{"formula": "WAs₂", "sg": "I4/mmm", "xc": "PBE+D3(BJ)", "formation enthalpy [eV/atom]": 0.19}
{"formula": "Li₆BiSbO₈", "sg": "P2", "xc": "GGA-PBE", "remark": "doubtful", "harmonic mean of the directional hole effective masses [m₀]": 1.998}
{"formula": "PtIn₂", "sg": "Fm-3m", "xc": "GGA-PBE", "near-Fermi-level density of states (DOS, window half-width ≈ 0.2 eV) [states/eV per atom]": 0.375, "average vF [10⁵ m/s]": 11.45}
{"formula": "NiAuSn₈", "sg": "C222", "xc": "GGA-PBEsol", "mean atomic volume [Å³ per atom]": 23.5}
{"formula": "CO₂", "sg": "C2", "xc": "PBE+D3", "calculated band gap [eV]": 7.59}
{"formula": "ZrTiCo₂Bi₂", "sg": "P-4m2", "case": "in the ZrTiCo₂Sb₂ lattice", "xc": "BLYP", "remark": "doubtful", "direction-averaged optical dielectric constant": 21.94, "static refractive index n(0) averaged over directions": 4.684}
{"formula": "Rb5Ag3", "sg": "P3m1", "xc": "GGA-PBE", "near-Fermi-level density of states (DOS, window half-width ≈ 0.2 eV) [states/eV per atom]": 0.524}
{"formula": "PbSnO3", "sg": "P4/mbm", "xc": "MACE-MPA-0 (machine-learned potential)", "mean atomic volume [Å³ per atom]": 14.0, "experiment": "PbSnO3 (Fd-3m): volume 15.39 Å³/atom (diffraction)"}
{"formula": "CoIr₃Ni₂Si₃", "sg": "I-4m2", "xc": "GGA-PBEsol", "mass per unit volume [g/cm³]": 11.21, "avg. NN distance rNN [Å]": 2.360, "lattice constant a [Å]": 3.874, "lattice constant c [Å]": 16.52, "average distance from the Ir site to its 4 nearest neighbors [Å]": 2.377}
{"formula": "HfSiO₄", "sg": "F-43m", "xc": "SCAN", "remark": "doubtful: it includes the strain energy of another functional's geometry", "formation enthalpy [eV/atom]": -3.32, "experiment": "HfSiO4 (hafnon (zircon structure), I41/amd): formation enthalpy -2050.6 kJ/mol (298 K, drop solution calorimetry)"}
{"formula": "Si₂CGe", "sg": "P-4m2", "case": "(001) in-plane biaxial strain of -1%", "xc": "LDA (VWN)", "near-Fermi-level density of states (DOS, window half-width ≈ 0.2 eV) [states/eV per atom]": 0.228}
{"formula": "InGaAsSb", "sg": "Pmm2", "case": "(100) in-plane biaxial strain of +2.4%", "xc": "GGA-PBEsol", "mean atomic volume [Å³ per atom]": 29.3}
{"formula": "TaNbCo6", "sg": "P4/mmm", "xc": "PET-OMat-S (machine-learned potential)", "formation enthalpy [eV/atom]": -0.20}
{"formula": "Sr₄In₂PN", "sg": "Amm2", "xc": "r²SCAN", "remark": "doubtful: the average over energy may be far from the value at the Fermi level itself, and can even change the other way", "near-Fermi-level density of states (DOS, window half-width ≈ 0.2 eV) [states/eV per atom]": 0.460}
{"formula": "GaScBN₃", "sg": "P3m1", "case": "in the GaAlBN₃ lattice", "xc": "r²SCAN", "remark": "doubtful", "electron effective mass [m₀]": 1.50}
{"formula": "CaMnO₂", "sg": "I4₁/amd", "xc": "BLYP", "remark": "doubtful: it includes the strain energy of another functional's geometry", "formation enthalpy [eV/atom]": -2.28}
{"formula": "CuGaSe₂", "sg": "P4/mmm", "case": "uniaxial strain ε = -1.5% along [001]", "xc": "GGA-PBEsol", "calculated band gap [eV]": 0.00, "experiment": "unstrained CuGaSe2 (I-42d): band gap 1.64 eV"}
{"formula": "BaAlSi", "sg": "P-6m2", "case": "(0001) in-plane biaxial strain of -1%", "xc": "PET-OMAD-S (machine-learned potential)", "strain energy per atom [meV atom⁻¹]": 2.145, "direction-averaged in-plane stress σip (positive for tension) [GPa]": -1.330}
{"formula": "RuCoPtSi6", "sg": "I4mm", "xc": "r²SCAN", "remark": "doubtful: it includes the strain energy of another functional's geometry", "formation enthalpy [eV/atom]": -0.38}
{"formula": "W₃MoSe₅Te₃", "sg": "Pm", "case": "applied [010]–[001] shear of +3.6%", "xc": "PBE+D3(BJ)", "remark": "doubtful", "electron effective mass [m₀]": 0.53}
{"formula": "rock-salt LaAs", "sg": "Fm-3m", "xc": "PBE+D4", "B0 [GPa]": 70, "experiment": "bulk modulus 92 GPa"}
{"formula": "CaCdF₄", "sg": "P4/mmm", "case": "(100) in-plane biaxial strain of +0.8%", "xc": "DFT-LDA", "harmonic mean of the directional hole effective masses [m₀]": 1.923, "strain energy per atom [meV atom⁻¹]": 0.824, "direction-averaged in-plane stress σip (positive for tension) [GPa]": 1.271}
{"formula": "MnSe", "sg": "I-4m2", "case": "on the lattice of MnS", "xc": "GGA-PBE", "avg. NN distance rNN [Å]": 2.376, "average distance from the Se site to its 4 nearest neighbors [Å]": 2.376}
{"formula": "InGa₃Te₂Se₂", "sg": "P3m1", "xc": "PBE+D3(BJ)", "remark": "without LO-TO splitting", "ω_max(Γ) [cm^-1]": 287}